Simulation summary

| Crystal | Symmetry | System | experimental value | Method | Remark | Result |
|---|---|---|---|---|---|---|
| TiSnSe4 | P2221 | on the lattice of TiSnS4 | - | HSE06 | - | computed direct band gap 1.868 eV |
| Cu2S4SiSr | #121 | - | Cu2S4SiSr (P31): smallest direct gap = 3.4 eV (powder, diffuse reflectance) | PBE0 | - | computed direct band gap 3.239 eV |
| Cl2Pb | #11 | +0.5% biaxial strain in the (100) plane | Cl2Pb (Pnma): band gap = 4.86 eV (probably a direct gap, at an unstated temperature, from optical spectra, on microcrystals embedded in NaCl) | DSH | - | computed direct band gap 5.704 eV |
| AlInTe3 | #11 | +1.2% shear strain between [010] and [001] | - | r2SCAN+D3(BJ) | - | computed direct band gap 0.894 eV |
| Cs2F6LuNa | #225 | - | - | DD-RSH-CAM | - | computed direct band gap 13.06 eV |
| ScAg3As2O8 | C2/m | at 6 GPa | - | M06-2X | - | computed direct band gap 6.378 eV |
| Al6AsP2Sb3 | #156 | - | - | HISS+SOC | - | computed direct band gap 1.205 eV; hole eff. mass (directional harmonic avg.) 0.261 m0 |
| HfS4Sr2 | #139 | on the lattice of Ba2HfS4 | - | HSE06 | - | computed direct band gap 1.878 eV |
| Ga3Al2BAs6 | P3m1 | +1.6% biaxial strain in the (0001) plane, other dimensions held | - | PBEsol | doubtful: the gap is so narrow that the bands may be crossed or inverted | computed direct band gap 0.030 eV |
| CaO6P2Pd | #146 | - | - | HSE06 | - | computed direct band gap 2.728 eV |
| H6O2ICl | R3m | -3% biaxial strain in the (0001) plane, other dimensions held | - | r2SCAN+D3(BJ) | - | computed direct band gap 5.179 eV |
| Br6GeRbSb | #149 | +1% uniaxial strain along [0001] | - | DD-PBE0 | - | computed direct band gap 4.263 eV |